DFT results

Calculations on Si2GeSn (#160) with GGA-PBE yield a mean atomic volume of 24.8 A^3/atom.
With GGA-PBE, we obtain for NaCuH2O2 (#5) a mean atomic volume of 12.0 A^3/atom.
Calculations on Zr2CuSe4 (Fd-3m) (-0.5% biaxial strain in the (110) plane) with GGA-PBEsol yield a mean atomic volume of 22.3 A^3/atom.
Calculations on Co2NiSi6 (#139) (+1.2% (001) biaxial strain) with r²SCAN yield a mean atomic volume of 12.7 A^3/atom.
Calculations on SnPbSi4Ge6 (#6) with GGA-PBE yield a mean atomic volume of 24.9 A^3/atom.
Calculations on LaCuOSe (P4/nmm) (+1% biaxial strain in the (001) plane) with GGA-PBEsol yield a mean atomic volume of 17.6 A^3/atom. In the lab, unstrained LaCuOSe (P4/nmm) shows a volume of 18.19 Å³/atom (diffraction).
Calculations on Ga3AlO6 (#8) with GFN1-xTB (tight binding) yield a mean atomic volume of 11.1 A^3/atom.
Calculations on LaBiV2O8 (#119) with GGA-PBE yield a mean atomic volume of 15.3 A^3/atom.
With GGA-PBE, we obtain for WMoN2 (#51) a mean atomic volume of 10.2 A^3/atom.
Calculations on Zn8S7Se (#156) with GGA-PBEsol yield a mean atomic volume of 19.6 A^3/atom.
With PET-OMat-S (machine-learned potential), we obtain for InAlN2 (#160) a mean atomic volume of 13.2 A^3/atom.
With MACE-MPA-0 (machine-learned potential), we obtain for CrMoN2 (#164) (-0.75% (11-20) biaxial strain) a mean atomic volume of 9.2 A^3/atom.
Calculations on MgZnO2 (R3m) with MACE-MPA-0 (machine-learned potential) yield a mean atomic volume of 12.3 A^3/atom.
Calculations on LiAuTe (Fddd) with MACE-MPA-0 (machine-learned potential) yield a mean atomic volume of 26.8 A^3/atom.
Calculations on NaBiS2 (R-3m) with r²SCAN yield a mean atomic volume of 23.9 A^3/atom.
With PET-OMat-S (machine-learned potential), we obtain for β-TaNO (#14) (-0.8% (010) biaxial strain) a mean atomic volume of 10.8 A^3/atom. In the lab, unstrained TaNO (P21/c) shows a volume of 10.76 Å³/atom (diffraction).